DFT results

- RbLiTe [P-6m2]: PBEsol bulk elastic modulus 19 GPa
- Mg4ZnSe5 [I4/m]: SevenNet-l3i5 (machine-learned potential) lowest optical-branch frequency at the BZ center (negative for an imaginary mode) -54.30 1/cm
- trigonal Sc₂O₂S [#164]: r²SCAN average volume per atom 13.6 A^3/atom [lab value: Sc2O2S (P63/mmc): volume = 13.43 Å³/atom (diffraction)]
- cubic In₄PN₃ [#215]: PET-OMat-S (machine-learned potential) excess enthalpy over a mechanical mixture of F-43m InP and F-43m InN 113.9 meV/atom